{"formula": "La6Ge3N2", "sg": "I4/mmm", "xc": "Boltzmann equation in r2SCAN", "share of the lattice thermal conductivity that is tunnelling between modes at 300 K by the Boltzmann equation in r2SCAN [%]": 14.97, "mean width of the phonons, as a share of their frequency, in r2SCAN at 300 K [%]": 4.6}
{"formula": "Ga2GeTe", "sg": "I-42d", "xc": "Boltzmann equation in r2SCAN", "share of the lattice thermal conductivity that is tunnelling between modes at 300 K by the Boltzmann equation in r2SCAN [%]": 1.53, "ratio of the best direction's lattice thermal conductivity to the worst's at 300 K by the Boltzmann equation in r2SCAN": 1.10, "lattice thermal conductivity in its worst direction at 300 K by the Boltzmann equation in r2SCAN [W/(m K)]": 9.20, "mean width of the phonons, as a share of their frequency, at 300 K by the Boltzmann equation in r2SCAN [%]": 0.93, "mean lattice thermal conductivity in r2SCAN at 300 K [W/(m K)]": 9.81}
{"formula": "kesterite-type copper zinc tin sulfide", "expt.": "thermal conductivity 5.1 W/(m K) (single crystal, 295 K, 3-omega method)", "xc": "Boltzmann equation in r2SCAN", "share of the lattice thermal conductivity that is tunnelling between modes at 300 K by the Boltzmann equation in r2SCAN [%]": 1.00, "ratio of the best direction's lattice thermal conductivity to the worst's at 300 K by the Boltzmann equation in r2SCAN": 1.03, "lattice thermal conductivity in its worst direction at 300 K by the Boltzmann equation in r2SCAN [W/(m K)]": 9.29, "mean width of the phonons, as a share of their frequency, at 300 K by the Boltzmann equation in r2SCAN [%]": 2.10, "mean lattice thermal conductivity in r2SCAN at 300 K [W/(m K)]": 9.38}
{"formula": "YAlO3", "sg": "Pnma", "expt.": "thermal conductivity 11 W/(m K) (orthorhombic, single crystal, 300 K, undoped)", "xc": "Boltzmann equation in r2SCAN", "share of the lattice thermal conductivity that is tunnelling between modes at 300 K by the Boltzmann equation in r2SCAN [%]": 5.34, "ratio of the best direction's lattice thermal conductivity to the worst's at 300 K by the Boltzmann equation in r2SCAN": 1.25, "lattice thermal conductivity in its worst direction at 300 K by the Boltzmann equation in r2SCAN [W/(m K)]": 9.79, "mean width of the phonons, as a share of their frequency, in r2SCAN at 300 K [%]": 1.5, "mean lattice thermal conductivity at 300 K by the Boltzmann equation in r2SCAN [W/(m K)]": 11.31}
{"formula": "Zn2TeS", "sg": "Cm", "xc": "Boltzmann equation in r2SCAN", "share of the lattice thermal conductivity that is tunnelling between modes at 300 K by the Boltzmann equation in r2SCAN [%]": 0.82, "ratio of the best direction's lattice thermal conductivity to the worst's at 300 K by the Boltzmann equation in r2SCAN": 1.27, "lattice thermal conductivity in its worst direction at 300 K by the Boltzmann equation in r2SCAN [W/(m K)]": 9.62, "mean width of the phonons, as a share of their frequency, at 300 K by the Boltzmann equation in r2SCAN [%]": 1.69, "mean lattice thermal conductivity at 300 K by the Boltzmann equation in r2SCAN [W/(m K)]": 10.90}
{"formula": "cesium tin telluride Cs4Sn2Te7", "sg": "C2/c", "xc": "Boltzmann equation in r2SCAN+rVV10", "share of the lattice thermal conductivity that is tunnelling between modes at 300 K by the Boltzmann equation in r2SCAN [%]": 31.00, "ratio of the best direction's lattice thermal conductivity to the worst's at 300 K by the Boltzmann equation in r2SCAN": 1.66, "lattice thermal conductivity in its worst direction at 300 K by the Boltzmann equation in r2SCAN [W/(m K)]": 0.24, "mean width of the phonons, as a share of their frequency, at 300 K by the Boltzmann equation in r2SCAN [%]": 4.40, "mean lattice thermal conductivity in r2SCAN with dispersion forces at 300 K [W/(m K)]": 0.31}
{"formula": "Ag2CdSiSe2S2", "sg": "C2", "xc": "Boltzmann equation in r2SCAN", "share of the lattice thermal conductivity that is tunnelling between modes at 300 K by the Boltzmann equation in r2SCAN [%]": 28.85, "ratio of the lattice thermal conductivity in r2SCAN at 300 K in the best direction to that in the worst": 1.27, "lattice thermal conductivity in r2SCAN at 300 K in the worst direction [W/(m K)]": 0.40, "mean width of the phonons, as a share of their frequency, in r2SCAN at 300 K [%]": 7.8, "mean lattice thermal conductivity at 300 K by the Boltzmann equation in r2SCAN [W/(m K)]": 0.45}
{"formula": "magnesium vanadium oxide Mg2VO3", "sg": "P-3m1", "xc": "Boltzmann equation in r2SCAN", "share of the lattice thermal conductivity that is tunnelling between modes at 300 K by the Boltzmann equation in r2SCAN [%]": 0.83, "mean width of the phonons, as a share of their frequency, in r2SCAN at 300 K [%]": 0.6}